Calculated properties

Compound; Symmetry; Case; expt.; Functional; Result
Ni8Rh3Pd2H5; C2/m; -; -; r²SCAN; volume per atom 9.5 Å^3/atom
orthorhombic potassium aurate (KAuO2); Cmcm; -; KAuO2 (Pmmm): density = 7.06 g/cm³ (X-ray powder diffraction); r²SCAN+rVV10; "ρ 6.81 g/cc; ΔE vs. competing phases 26 meV atom⁻¹; E_coh per atom 3.53 eV atom⁻¹"
ZrO2; Fd-3m; -; ZrO2 (α, monoclinic, P21/c): formation enthalpy = -263.04 kcal/mol, or -3.8022 eV/atom (single crystal, 298.15 K); PBE; formation energy from the elements -3.19 eV atom⁻¹
orthorhombic K2AgAs; Cmcm; -; -; r²SCAN+rVV10; "ρ 3.74 g/cc; ΔE vs. competing phases -40 meV atom⁻¹; E_coh per atom 2.51 eV atom⁻¹"
monoclinic NaV4O10; P2_1/m; -; -; r²SCAN+U; net magnetization 0.07 μB per atom
rhombohedral ordered ZrBr0.5Cl1.5; R3m; -; -; HSEsol; computed bandgap 1.33 eV
tetragonal BiOI; P4/nmm; -; band gap = 1.83 eV (tetragonal, powder, UV-vis diffuse reflectance); mBJ; computed TB-mBJ bandgap 2.37 eV
cubic NaAcTl2; Fm-3m; -; -; r²SCAN+rVV10; incompressibility 39 GPa
beta-titanium trichloride; -; double counting: following, kelvin: 600; -; PBEsol+DMFT at 600 K; smaller of the magnetic-ion shares of the valence and conduction band edge states in DMFT, taken as 0 when no gap exists or a wide band sets it 0.0 %
rhombohedral Y2FeNi6; R-3m; -; -; r²SCAN; net magnetization 0.00 μB per atom
tetragonal CaAl2Se4; I422; -; -; HSEsol; computed bandgap 3.68 eV
Ag2AuIn4Sn2; P-3m1; -; -; r²SCAN; "rigidity modulus 14 GPa; modulus of elasticity 39 GPa"